{"formula": "ordered PbSe0.75Te0.25", "sg": "#44", "xc": "DFT-PBEsol", "calculated band gap [eV]": 0.95}
{"formula": "GeS", "sg": "R3m", "case": "-1% uniaxial strain along [0001]", "xc": "RPBE", "calculated band gap [eV]": 0.25, "measured": "unstrained GeS (orthorhombic): band gap = 1.6 eV (indirect)"}
{"formula": "HfZrGe2O8", "sg": "C2/m", "case": "+1.5% uniaxial strain along [010]", "xc": "GW (G0W0@PBE)", "calculated band gap [eV]": 2.86}
{"formula": "antifluorite Li2Te", "sg": "#225", "case": "P = 1 GPa", "xc": "B3LYP", "calculated band gap [eV]": 4.33}
{"formula": "RbAu", "sg": "#221", "xc": "WC", "calculated band gap [eV]": 0.37}
{"formula": "PdNi2", "sg": "#15", "case": "+0.8% (010) biaxial strain", "xc": "DFT-PBEsol", "calculated band gap [eV]": 0.00}
{"formula": "alpha-Ga2O3", "sg": "#167", "case": "under uniaxial strain of +2% in the [0001] direction, other dimensions fixed", "xc": "HSE06@PBE", "calculated band gap [eV]": 4.18, "measured": "unstrained Ga2O3 (α, corundum, R-3c): band gap = 5.1 eV"}
{"formula": "B2 ScRu", "sg": "#221", "case": "uniaxial [110] strain of -3%", "xc": "DFT-PBE", "calculated band gap [eV]": 0.00}
{"formula": "WMoSTe3", "sg": "#156", "case": "uniaxial [1-100] strain of -1.2%", "xc": "B3PW91", "remark": "doubtful: the step to a band edge, which was taken from another method's bands, may not hold here", "calculated band gap [eV]": 1.07}
{"formula": "PbGe5", "sg": "I-4m2", "xc": "DFT-PBEsol", "calculated band gap [eV]": 0.00}
{"formula": "Zn2As2O7", "sg": "#12", "case": "+2% biaxial (010) strain at constant perpendicular cell length", "xc": "DFT (r2SCAN)", "calculated band gap [eV]": 2.52}
{"formula": "RePBr", "sg": "P-6m2", "xc": "PBE+rVV10L", "calculated band gap [eV]": 0.00}
{"formula": "PbSn2O3", "sg": "#129", "case": "uniaxial [001] strain of -1.5%", "xc": "DFT (LDA)", "calculated band gap [eV]": 0.36}
{"formula": "zinc-blende CdTe", "case": "-3% biaxial (001) strain at constant perpendicular cell length", "xc": "PBE0", "calculated band gap [eV]": 2.24, "measured": "unstrained CdTe (cubic, F-43m): band gap = 1.45 eV"}
{"formula": "MoP", "sg": "P-6m2", "xc": "MS2", "calculated band gap [eV]": 0.00, "measured": "band gap = 0 eV (a metal, no gap)"}
{"formula": "Ta4WN5", "sg": "#187", "case": "under uniaxial strain of +2% in the [0001] direction, other dimensions fixed", "xc": "DFT-PBEsol", "calculated band gap [eV]": 0.00}
{"formula": "MgInTe2I", "sg": "#10", "case": "with the lattice vectors of MgInSe2I", "xc": "PBE+rVV10L", "calculated band gap [eV]": 0.00}
{"formula": "Mg", "sg": "C2/m", "xc": "TPSS", "calculated band gap [eV]": 0.00, "measured": "Mg (phase not stated): band gap = 0 eV (a metal, no gap)"}
{"formula": "TiZr2S6", "sg": "#71", "xc": "DFT-PBE", "calculated band gap [eV]": 0.00}
{"formula": "Na4BaN2", "sg": "#141", "case": "P = 6 GPa", "xc": "hybrid DFT (HSE06)", "calculated band gap [eV]": 0.23}
{"formula": "Si3GeC2", "sg": "Cc", "case": "+2.4% biaxial strain in the (001) plane", "xc": "PW91", "calculated band gap [eV]": 0.26}
{"formula": "antiperovskite Fe3NiN", "case": "P = 6 GPa", "xc": "DFT-PBE", "calculated band gap [eV]": 0.00}
{"formula": "B2Al3AsSb4", "sg": "#44", "xc": "PBE+D3", "calculated band gap [eV]": 0.00}
{"formula": "In4Al2As5Sb", "sg": "#8", "case": "-2% (100) biaxial strain", "xc": "hybrid DFT (HSE06)", "calculated band gap [eV]": 0.98}
{"formula": "CdZn3S3Se", "sg": "#8", "xc": "DFT (r2SCAN)", "calculated band gap [eV]": 2.08}
{"formula": "Ag3Cu3SnSb", "sg": "#25", "case": "-1% (001) biaxial strain", "xc": "DFT-PBE", "calculated band gap [eV]": 0.00}
{"formula": "MgCdPb2O4", "sg": "#99", "xc": "rev-vdW-DF2", "calculated band gap [eV]": 1.12}
{"formula": "InAlO3", "sg": "#155", "case": "with the lattice vectors of GaAlO3", "xc": "HSE06@PBE", "calculated band gap [eV]": 5.48}
{"formula": "BiGaO3", "sg": "#140", "case": "with the lattice vectors of BiAlO3", "xc": "hybrid DFT (HSE06)", "calculated band gap [eV]": 2.43}
{"formula": "CrO2", "sg": "#62", "case": "treated as non-magnetic", "xc": "DFT (r2SCAN)", "calculated band gap [eV]": 0.00}
{"formula": "ordered W0.75Mo0.25S2", "sg": "#25", "case": "-3.6% (010) biaxial strain", "xc": "GW (G0W0@PBE)", "calculated band gap [eV]": 1.34, "measured": "W0.75Mo0.25S2 (alloy, P63/mmc): optical gap = 1.9 eV (1 layer, reflectance contrast at room temperature)"}
{"formula": "LaBiAl2O6", "sg": "#164", "xc": "HSE06@PBE", "calculated band gap [eV]": 3.25}